Compound & Space group & Case & Functional & Remark & Result & measured \\
\hline
Li8Cd4Sn3Pd & Pm-3m & - & LDA & - & density of states within about 0.4 eV of the Fermi level 0.300 states/eV per atom & - \\
aluminum phosphate & I-4, No. 82 & neutral v_P, under -1.5% of biaxial strain in the (001) plane, 48-atom cell & PBEsol & - & mean outward shift of the defect site's first shell of neighbours -0.216 Å; largest shift of a host atom 0.740 Å & - \\
fct CoPt & - & (110) face, 5.6 Å film & revPBE & - & calculated band gap 0.00 eV & bulk CoPt (phase not stated): band gap = 0 eV (metallic, no gap) \\
MgCaZnO3 & P3m1 & neutral O vacancy (next to 3 Mg and 1 Zn), 24-atom cell, from the pure elements & PW91 & - & defect formation energy 5.36 eV & - \\
zinc-blende mercury selenide & - & (110) face, 19.9 Å film & r2SCAN & - & electron affinity 5.35 eV & - \\
ordered Hg0.5Zn0.5S0.5Se0.5 & R3m, No. 160 & neutral v_S, 28-atom cell, from the pure elements & revPBE+D3(BJ) & doubtful: it includes the strain energy of another functional's geometry & defect formation energy 1.40 eV & - \\
calcium aluminum germanide (CaAl2Ge2) & P-3m1, No. 164 & (11-20) face, 8.4 Å film & revPBE+D3(BJ) & - & calculated band gap 0.37 eV & - \\
CdI2-type tin diselenide & - & atomically thin sheet, 2 layers & HSE06@PBE & - & calculated smallest direct gap 1.560 eV & bulk SnSe2 (CdI2 type, P-3m1): smallest direct gap = 1.97 eV (single crystal, 77 K, allowed direct transitions, optical absorption edge) \\
niobium tungsten oxide (Nb3WO8) & C2/m, No. 12 & - & LDA & doubtful: it includes the strain energy of another functional's geometry & energy of formation -2.88 eV/atom & - \\
tantalum niobium vanadium oxide (Ta2NbVO10) & Pm, No. 6 & - & PBEsol & - & energy of mixing from TaNbO5 and TaVO5 in the P2/m structure 1.140 meV/atom; highest zone-centre vibration of the computed cell 1010 cm⁻¹ & - \\
Mo3RuNi2Si3 & P3m1 & neutral Si vacancy (next to 1 Ni and 3 Ru), 36-atom cell, from the pure elements & PBE & - & defect formation energy 1.82 eV & - \\
BiSb3Se2Te4 & - & atomically thin sheet & PBE & doubtful & hole mass (harmonic mean over directions) 0.841 m_e & - \\
face-centered cubic lithium & - & - & PBE & - & bulk modulus 14 GPa & Li (Im-3m): bulk modulus = 13.3 GPa (single crystal, from single-crystal elastic constants) \\
RbH2PO4 & P21/m & - & PBEsol & doubtful: it includes the strain energy of another functional's geometry & energy of formation -1.91 eV/atom & RbH2PO4 (I-42d): formation enthalpy = -1569.7 kJ/mol (298 K) \\
BaHfGe2Cl & Cc & Sn substituting for Ge (4-fold site), 25% Sn & PBEsol & doubtful & lattice constant a 16.29 Å & - \\
vacancy-ordered double perovskite rubidium hexachlorostannate & - & - & r2SCAN & doubtful: it includes the strain energy of another functional's geometry & energy of formation -1.76 eV/atom & formation enthalpy = -1529 kJ/mol (powder, 298 K, solution calorimetry) \\